First-principles data

Y2Fe14B (space group P42/mnm) by B3LYP -> volume 14.3 Å³ per atom [expt.: volume = 13.54 Å³/atom (diffraction)]
Pd2TiIn (space group Fm-3m) by r2SCAN0 -> volume 16.4 Å³ per atom
hexagonal NbSi$_{2}$ by B3LYP -> volume 15.0 Å³ per atom [expt.: volume = 14.60 Å³/atom (diffraction)]
BaCuTeF (space group P4/nmm) by r2SCANh -> volume 23.0 Å³ per atom
Ba$_{2}$SmInTe$_{5}$ (space group Cmc2$_{1}$) by LAK -> volume 39.7 Å³ per atom [expt.: volume = 35.76 Å³/atom (153 K, diffraction)]
α-MnS by r2SCANh -> volume 17.5 Å³ per atom [expt.: volume = 17.82 Å³/atom (diffraction)]
Na$_{2}$Ti$_{6}$O$_{13}$ (space group C2/m) by rev-vdW-DF2 -> volume 12.3 Å³ per atom [expt.: volume = 12.20 Å³/atom (diffraction)]
B11 ZrAg by rVV10 -> volume 20.6 Å³ per atom [expt.: volume = 19.85 Å³/atom (diffraction)]